trigonal selenium
functional: LDA
remark: doubtful: it relaxed to a cell whose proportions differ from the given one's by over 8%
mean atomic volume: 23 Å3/atom
lab value: volume 27.26 Å³/atom (diffraction)

Ni2Nb [#227], -0.8% (001) biaxial strain
functional: PET-OMat-S (machine-learned potential)
mean atomic volume: 13 Å3/atom

HfCuPb [P63/mmc]
functional: HSE06
mean atomic volume: 19 Å3/atom

Mo3WNb3 [#42], uniaxial [010] strain of -1.5%
functional: MACE-MPA-0 (machine-learned potential)
mean atomic volume: 17 Å3/atom

Nb11Ta [#71], +1% (010) biaxial strain
functional: PBEsol
mean atomic volume: 18 Å3/atom

wurtzstannite copper zinc germanium sulfide, uniaxial [010] strain of +1.6%
functional: r2SCAN
mean atomic volume: 19 Å3/atom

ZnPt2CaSi [#129]
functional: AM05
mean atomic volume: 18 Å3/atom

Cd2Pb3Se5 [#166], uniaxial [11-20] strain of +1%
functional: SevenNet-0 (machine-learned potential)
mean atomic volume: 27 Å3/atom